* Ga3Al5N7P (P3m1, #156), aluminum-site tin (site 1 of 5), 1 out of 15: r2SCAN+D3(BJ)-ATM substitution energy 5.1 eV
* CaSnO3 (R-3): HSE06 theoretical widest gap near the Fermi level 4.805 eV, theoretical gap between filled and empty levels 4.805 eV; vs measured: band gap = 4.4 eV (powder, optical absorption)
* Ba6NiAu (P-31c, #163): r²SCAN lattice constant a 7.894 Å, lattice constant c 15.12 Å, density 4.393 g/cm³, mean distance to the nearest neighbour 3.139 Å, shortest distance between two atoms 3.118 Å
* MgAuCu2 (P4/mmm, #123): HSE06 density of states within about 0.4 eV of the Fermi level 0.252 states/eV per atom
* SnGeO4 (Pmmm, #47), (001) face, slab thickness = 9.8 Å: PBEsol electron affinity 5.9 eV
* chalcopyrite cadmium silicon diarsenide (I-42d, #122), silicon-site silver, 1 out of 8: MACE-MPA-0 (machine-learned potential) substitution energy 1.6 eV
* Ti8InPbSn2 (Imm2): PET-OMAD-S (machine-learned potential) bulk modulus 107 GPa
* Zr2Ti2BiSb (I4mm, #107), (100) face, slab thickness = 6.0 Å: LDA (remark: doubtful: it includes the strain energy of another functional's geometry) surface energy 1.9 J/m²
* Eu2H3Cl (P-3m1, #164), chlorine-site bromine, 1 out of 4: PBEsol lattice constant a 3.948 Å, lattice constant c 6.644 Å, mean distance from the doped site to its 14 nearest neighbours 3.176 Å, change in volume per atom 1.899 %
* AuInTe2 (Pccm), sheet, 2 layers: HISS theoretical smallest direct gap 2.504 eV
* Pd4Zn2GaSn (P4/mmm, #123), neutral zinc vacancy (14-fold site), 32-atom host supercell: r²SCAN mean outward shift of the defect site's first shell of neighbours 0.005 Å, largest shift of a host atom 0.207 Å
* VPt4SSe9 (P3m1, #156), neutral platinum on the selenium site (site 9 of 9), relative to the pure elements, supercell of 45 atoms: rMS-RPBEl (remark: doubtful: it includes the strain energy of another functional's geometry) formation energy 0.8 eV
* AgZnInTe3 (Cm, #8), (010) face, slab thickness = 6.7 Å: HSE06 surface energy 0.3 J/m²
* Y3Zr2N4 (P-3m1, #164): MS-PBEl density of states within about 0.4 eV of the Fermi level 0.374 states/eV per atom
* U2Co2Sn (P4/mbm, #127): rVV10 magnetic moment 0.4 μB per atom
* dicalcium manganate (Pbam, #55), (010) face, slab thickness = 4.6 Å: r²SCAN largest spin moment on one atom 2.700 μB
* Na2TaVSe4 (P-6m2, #187), (11-20) face, slab thickness = 3.5 Å: r2SCAN+D3(BJ)-ATM (remark: doubtful: it includes the strain energy of another functional's geometry) surface energy 0.7 J/m²
* Ti2Sn2S5Se3 (Cm, #8), neutral tin on the selenium site (next to 2 Sn and 1 Ti), 24-atom host supercell: r²SCAN mean outward shift of the defect site's first shell of neighbours 0.060 Å, largest shift of a host atom 0.358 Å
* CsAuClF2 (C2/m, #12): r2SCAN+SOC formation energy -1.7 eV per atom
* Pd8SbSe2 (C2/m, #12), (100) face, slab thickness = 13.9 Å: HISS (remark: doubtful: the k-mesh, or the interpolation on it, may be too coarse) work function 4.9 eV
* ScZrZn2 (P4/mmm), (110) surface, 11.5 Å film: HSEsol+SOC density of states within about 0.2 eV of the Fermi level 0.540 states/eV per atom
* PdNi7Ge4 (Pm, #6), nickel-site iridium (site 2 of 7), 1 out of 14: HSE06 substitution energy 0.0 eV
* Na3TeH (P63/mmc): PBEsol+SOC theoretical widest gap near the Fermi level 2.423 eV, theoretical gap between filled and empty levels 2.423 eV
* NbRuCu (I4mm, #107), niobium-site titanium, 1 out of 9: r²SCAN substitution energy -0.8 eV